Computed values

Task: estimate the rev-vdW-DF2 result for Pb2Sn2TeSSe2 (Cm).
Answer: formation energy per atom -0.5 eV/atom

Task: estimate the rMS-RPBEl result for CB4Cl6O (R3m) (remark: doubtful: the result may have an error that comes from the set-up or the analysis).
Answer: electron band mass 3.08 m₀

Q: What does r2SCAN+rVV10 give for Fe6ZnGe (P4/mmm)?
A: The density of states within about 0.2 eV of the Fermi energy is 0.411 states/eV per atom, the spin polarization ratio near the Fermi energy is -40.97 % and the largest local magnetic moment (spin contribution) is 2.691 Bohr magnetons.

Task: estimate the MACE-MPA-0 (machine-learned potential) result for rock-salt tin monosulfide (#225) (at 3 GPa).
Answer: volume per atom 24 Å^3/atom
As measured, SnS (Fm-3m) at ambient pressure has a volume of 24.39 Å³/atom (diffraction).

Q: What does DFT-PBEsol give for HfZrAg4 (#71)?
A: The formation energy per atom is -0.1 eV/atom.

Task: estimate the MACE-MPA-0 (machine-learned potential) result for Cu3Tl2SeS (#160).
Answer: formation energy per atom -0.2 eV/atom

Q: What does DFT-PBEsol give for V4Fe7RhSi4 (P-43m) (on the lattice of Mn4Fe7RhSi4)?
A: The density of states within about 0.4 eV of the Fermi energy is 0.961 states/eV per atom, the spin polarization ratio near the Fermi energy is 50.63 % and the largest local magnetic moment (spin contribution) is 0.766 Bohr magnetons.

Task: estimate the DFT (r2SCAN) result for NaSb (#14).
Answer: formation energy per atom -0.5 eV/atom
Experimentally, NaSb (P21/c) has a formation enthalpy of -66.11 kJ/mol (selected value of Hultgren et al.).

Task: estimate the rVV10 result for C12H8AgN5O3 (#5) (at 2 GPa).
Answer: calculated band gap Eg 1.5 eV

Task: estimate the evGW0@r2SCAN result for carbon dioxide (CO2) (#9).
Answer: calculated band gap Eg 10.9 eV

Q: What does rev-vdW-DF2 give for Ge2SnSe2Te2 (#12)?
A: The volume per atom is 27 Å^3/atom.

Task: estimate the PET-OMat-S (machine-learned potential) result for Ca2LaInS4 (#10) (-1.2% biaxial strain in the (001) plane).
Answer: volume per atom 25 Å^3/atom

Q: What does PET-OMat-S (machine-learned potential) give for InYAl2N4 (#156) (-1.5% biaxial strain in the (0001) plane)?
A: The energy relative to the unstrained structure is 4.748 meV atom⁻¹ and the average of the two in-plane principal stresses (tension taken as positive) is -3.792 GPa.

Q: What does hybrid DFT (HSE06) give for MnS6F2 (#12) (-2.4% biaxial strain in the (010) plane)?
A: The largest local magnetic moment (spin contribution) is 4.233 Bohr magnetons.

Task: estimate the GW (G0W0 from HSE06) result for Cs2Hg2Br2I3Cl (#6) (+1.6% uniaxial strain along [001]) (remark: doubtful: the cell may not be fully relaxed).
Answer: calculated band gap Eg 4.3 eV

Task: estimate the DFT (LDA) result for ScPtNS (#123).
Answer: volume per atom 14 Å^3/atom

Task: estimate the WC result for platinum pernitride (PtN2) (#205) (-0.8% biaxial strain in the (001) plane).
Answer: calculated minimum direct energy gap 1.956 eV

Q: What does r2SCAN+D3(BJ) give for Nb2ZrSeTe5 (#156) (+2.4% biaxial strain in the (0001) plane)?
A: The volume per atom is 28 Å^3/atom.

Task: estimate the revTPSS result for RuSb (#62) (+1.6% biaxial strain in the (010) plane).
Answer: density of states within about 0.2 eV of the Fermi energy 0.874 states/eV per atom

Task: estimate the vdW-DF2 result for SnPt2SeS2 (C2/m) (remark: doubtful: it includes the strain energy of another functional's geometry).
Answer: formation energy per atom -0.4 eV/atom

Q: What does r2SCAN+D3(BJ) give for C31H19N3 (#9) (at 1.5 GPa)?
A: The hole effective mass mh* harmonically averaged over directions is 2.772 m₀.

Task: estimate the PET-OMAD-S (machine-learned potential) result for InAl5As4Bi2 (#156) (on the lattice of InAl5As4Sb2).
Answer: elastic constant C44 19.95 GPa, Poisson's ratio (Hill) 0.340, aggregate compressional wave velocity VP 4.155 km s⁻¹, polycrystalline shear wave velocity 2.046 km s⁻¹ and θD from the mean sound velocity 232.0 K

Task: estimate the DFT-PBEsol result for TaNbCo6 (Pmm2).
Answer: B0 226 GPa

Q: What does rVV10 give for C29H23OP (#9) (at 2 GPa)?
A: The volume per atom is 9 Å^3/atom.
As measured, C29H23OP (Cc) at ambient pressure has a volume of 10.57 Å³/atom (273 K, diffraction).